1. diphosphorus triselenide (P₂Se₃) [P2₁/c, monoclinic]: PBE+D3(BJ) density 4.254 g/cc, mean NN distance 2.307 angstrom, a-axis length 4.187 angstrom, b lattice parameter 9.679 angstrom, unit cell dimension c 12.22 angstrom, ∠(a, c) of the conventional cell 109.5 deg
2. CaCu5-type LaCo₅: GGA-PBEsol D(E) averaged from about 0.2 eV below to about 0.2 eV above EF 1.548 states/eV per atom, spin polarization P close to the Fermi level -80.63 %, largest local spin magnetic moment μ_spin 1.534 Bohr magnetons [measured: ordered moment 1.76 μB (for Co, 293 K, time-of-flight neutron powder diffraction)]
3. LuScTa₂O₈ [I4̄, tetragonal]: MACE-MPA-0 (machine-learned potential) stiffness matrix element C11 213.6 GPa, stiffness matrix element C12 189.6 GPa, stiffness matrix element C13 62.09 GPa, stiffness matrix element C33 211.5 GPa, stiffness matrix element C44 -13.36 GPa
4. NbZrTaO₆ [P3m1, trigonal]: MACE-MPA-0 (machine-learned potential) stiffness matrix element C44 121.4 GPa
5. alpha-quartz GeO2 [P3121]: DFT-LDA V/N 12.8 Å³ per atom [measured: volume 13.54 Å³/atom (298 K, diffraction)]
6. ZrTa₄C₅ [R3̄m, rhombohedral], under 10 GPa pressure: GGA-PBEsol D(E) averaged from about 0.2 eV below to about 0.2 eV above EF 0.270 states/eV per atom
7. TlNaSn₂I₆ [P4/mmm, tetragonal]: PET-MAD-S 1.6 (machine-learned potential) (remark: without LO-TO splitting) highest phonon wavenumber at q = 0 (without LO–TO splitting) 126 cm-1
8. barium indium niobate (Ba₂InNbO₆) [P4/mmm, tetragonal], +3% (001) biaxial strain: GGA-PBEsol lowest q = 0 optical phonon frequency ν_opt (minus sign if imaginary) -301.3 cm-1
9. SiGeP₂O [P2₁, monoclinic]: r2SCAN meta-GGA V/N 19.2 Å³ per atom
10. FeCo₄Ni [P3m1, trigonal]: EAM (force field) V/N 11.2 Å³ per atom
11. SnGeSi2O8 [Imm2], +2.4% biaxial strain in the (100) plane: GGA-PBEsol half-trace of the in-plane stress tensor (compression negative) 13.53 GPa
12. Na₂ZnVO₄ [P6̄m2, hexagonal]: PW91 E_f -1.76 eV per atom
13. Sn₃Se₂Te [P3̄m1, trigonal], -0.75% (0001) biaxial strain: GGA-PBE V/N 29.1 Å³ per atom
14. hexagonal tungsten disilicide: HSE06 hybrid DFT calculated lowest direct bandgap 1.142 eV
15. NaInF4 [R-3m]: GGA-PBEsol stiffness matrix element C33 81.54 GPa, stiffness matrix element C44 31.91 GPa, Poisson's ratio (Voigt–Reuss–Hill average) 0.317, longitudinal sound velocity vl (polycrystalline) 4.611 km/s, polycrystalline transverse sound velocity 2.386 km/s, Debye temperature derived from elastic moduli 340.1 K
16. BaPbTi2O6 [Cm]: SevenNet-l3i5 (machine-learned potential) E_f -2.70 eV per atom
17. Sr₂HfSnO₆ [I4/m, tetragonal], -3% uniaxial deformation along [110]: GGA-PBE unit cell dimension c 8.370 angstrom, density 6.952 g/cc, mean NN distance 2.169 angstrom, minimum distance from Sr to its nearest neighbors 2.613 angstrom, maximum distance from Sr to its first-shell neighbors 2.850 angstrom, mean lateral strain ε_lat 0.649 %
18. ReSSe [R3m, rhombohedral]: PBE+D3(BJ) bulk modulus 56 GPa
19. Pd₃Pt₅ [I4/mmm, tetragonal], constrained to the Ni₅Pd₃ lattice: DFT-LDA D(E) averaged from about 0.2 eV below to about 0.2 eV above EF 1.416 states/eV per atom
20. InGaAlP₃ [P3m1, trigonal]: LAK calculated band gap Eg 1.87 eV
21. MgSnAs2 [P3m1]: GGA-PBE E_f -0.26 eV per atom
22. HfPtSi [Pnma], +0.5% biaxial strain in the (001) plane: PET-OMat-S+D3(BJ) (machine-learned potential) V/N 15.8 Å³ per atom [measured: unstrained HfPtSi (Pnma): volume 15.91 Å³/atom (diffraction)]
23. Re4S5Te3 [Pm]: r2SCAN+rVV10 calculated band gap Eg 0.00 eV
24. Fe₅Co₃Mn₂ [P4/mmm, tetragonal]: WC (remark: doubtful: it includes the strain energy of another functional's geometry) E_f 0.06 eV per atom
25. CoCuAl [P3m1, trigonal]: PET-OMat-S (machine-learned potential) (remark: without LO-TO splitting) highest phonon wavenumber at q = 0 (without LO–TO splitting) 317 cm-1
26. w-aluminum nitride, constrained to the GaN lattice: GGA-PBE bulk modulus 127 GPa [measured: unstrained AlN (wurtzite, P63mc): bulk modulus 220 GPa]
27. RbKVSb [Pbcm]: GGA-PBE largest local spin magnetic moment μ_spin 2.660 Bohr magnetons
28. TiSn₃S₄Se₄ [C2/m, monoclinic]: r2SCAN meta-GGA V/N 24.5 Å³ per atom
29. Ta₂I₂F₁₁ [C2, monoclinic]: rev-vdW-DF2 D(E) averaged from about 0.4 eV below to about 0.4 eV above EF 0.193 states/eV per atom
30. SnSi₅ [Imm2, orthorhombic], under 1.5 GPa pressure: revTPSS calculated band gap Eg 0.24 eV
31. PtAgCu₂ [P4/mmm, tetragonal]: GGA-PBEsol (remark: doubtful) average band velocity magnitude at EF 8.186 10⁵ m/s
32. 3R-MoSSe, -2% (0001) biaxial strain: GFN1-xTB (tight binding) (remark: doubtful: it relaxed to a cell whose proportions differ from the given one's by over 8%) lowest q = 0 optical phonon frequency ν_opt (minus sign if imaginary) 172.9 cm-1